Computed values

formula	space group	case	theory	remark	result	observed
GaBSb2	R3m	-	GGA-PBE	doubtful	mean density of states in a window of roughly ±0.2 eV centred on EF 0.044 states/eV per atom	-
ferroelectric orthorhombic HfO₂	-	-	PW91	-	average volume per atom 11.2 Å³ per atom	HfO2 (P21/c): volume = 11.53 Å³/atom (diffraction)
Ca4 Cr3 O10	I4/mmm	-	r²SCAN	-	largest atomic spin magnetic moment 2.140 μ_B	-
Cl1 N1 Sr2	R-3m	biaxial ε∥ = -1%, (0001) plane	CHGNet 0.3.0+D3(BJ) (machine-learned potential)	-	average volume per atom 22.2 Å³ per atom	unstrained Cl1 N1 Sr2 (R-3m): volume = 22.81 Å³/atom (diffraction)
Hf1 Mo1 O5	C2	-	GGA-PBE	-	me* 2.10 m₀	-
ordered In₀.₇₅Al₀.₂₅Sb	Pmm2	+1.5% biaxial (100) strain at constant perpendicular cell length	GGA-PBEsol	-	strain energy 3.550 meV per atom; mean biaxial stress (tension positive) 1.425 GPa	-
Ni1 O1	R-3m	-	MS2	-	theoretical band gap Eg 2.19 eV	band gap = 4.0 eV (powder, O K-edge x-ray emission and absorption)
Co4 Fe5 Pd1	P4/mmm	-	EAM (force field)	doubtful: it relaxed to a cell whose proportions differ from the given one's by over 8%; without LO-TO splitting	highest-frequency Γ mode without LO–TO splitting 285 cm-1	-
Al3 Cu1 Ir1	P3m1	biaxial ε∥ = -3.6%, (10-10) plane	GGA-PBE	-	mean density of states in a window of roughly ±0.2 eV centred on EF 0.210 states/eV per atom; strain energy 37.92 meV per atom; mean biaxial stress (tension positive) -11.03 GPa	-
In1 Sb3 Se6	-	two-dimensional crystal	HSE06@PBE	-	theoretical direct band gap 1.450 eV	-
wurtzite AlN	-	-	PBE+D3	without LO-TO splitting	highest-frequency Γ mode without LO–TO splitting 721 cm-1	AlN (F-43m): highest zone-centre phonon = 646 cm⁻¹ (film, infrared spectroscopic ellipsometry)
C2 Nb2 Ni1	P4/mbm	-	GGA-PBE	-	average volume per atom 10.8 Å³ per atom	-